Simulation summary

tetragonal CoFe4Ni15 (P4/mmm), Mn-on-Fe substitution (Mn_Fe) (site 2 of 2), 12.5% Mn doping / r2SCAN meta-GGA / density of states within about 0.4 eV of the Fermi level 0.674 states/eV per atom / spin polarisation near the Fermi level -61.36 % / net spin moment of the cell 50.8 μB / largest spin moment on one atom 3.635 μB
monoclinic La2Se3 (P2_1/m), (110) slab, 11.3 Å thick film / HSE06 hybrid DFT / surface energy 0.57 J/m2
tetragonal BLiS2 (I-42d) / MACE-MPA-0 (machine-learned potential) / energy of formation -0.82 eV/atom
Ag3Sn (Imm2), (100) surface, 9.4 Å film / DFT (PBEsol) / work function 4.34 eV
trigonal BPt2Y (P3_212), Pd-on-Pt substitution (Pd_Pt), 1 out of 18 / HSE06 hybrid DFT / calculated gap between filled and empty levels 0.000 eV
tetragonal AgPtY2 (P4/mmm), (110) slab, 9.9 Å thick film / WC (remark: doubtful) / density of states within about 0.2 eV of the Fermi level 0.757 states/eV per atom
rhombohedral Ge3La7Se5Y (R3m) / PET-OMat-S (machine-learned potential) / shear modulus (Hill average) 33.62 GPa / Young's modulus (Hill average) 85.18 GPa / highest zone-centre vibration of the computed cell 170.8 cm⁻¹ / energy of mixing from La8Ge3Se5 and Y8Ge3Se5 in the R-3m structure 1.813 meV/atom / Poisson's ratio (Hill average) 0.267 / longitudinal speed of sound in a polycrystal 4.202 km/s
AuPtTi, (001) film, ≈8-Å-thick layer with the outermost Au substituted by Zn, indices in the ordered crystal's lattice basis / r2SCAN meta-GGA / calculated band gap 0.00 eV
tetragonal AgAl2Cu2 (P4/m) / DFT-LDA / energy of formation -0.17 eV/atom
tetragonal BNb (I4_1/amd) / HSE06 hybrid DFT / calculated band gap 0.00 eV; vs experiment: BNb (Cmcm): band gap 0 eV (a metal, no gap)
YAuSi (P-6m2), neutral Au vacancy, 36-atom cell, from the pure elements / MS1 (remark: doubtful: it includes the strain energy of another functional's geometry) / defect formation energy 2.38 eV
triclinic Al2HgSe2Te2 (P1) / HSE06 hybrid DFT / calculated band gap 1.97 eV
Ti4In (Immm), (010) surface, 7.8 Å film / r2SCAN meta-GGA / surface energy 1.91 J/m2
trigonal Ba3SSe2 (P-3m1), neutral S antisite on the Se site (S_Se), calculated in a cell of 24 atoms / HSE06 hybrid DFT / calculated widest gap near the Fermi level 2.949 eV / calculated gap between filled and empty levels 2.949 eV
rhombohedral Mo2Ta5 (R-3m) / DFT-LDA / calculated band gap 0.00 eV
AgZnInS3 (P1) / r2SCAN meta-GGA / calculated band gap 0.87 eV